Simulation summary

According to PBE+D3(BJ), Rb2Sn2O3 (R-3m) has a mean atomic volume of 23 Å3/atom. In experiments on it, the volume is 23.07 Å³/atom (diffraction).
According to DFT (PBE), Ge4Si (Imm2) has a mean atomic volume of 23 Å3/atom.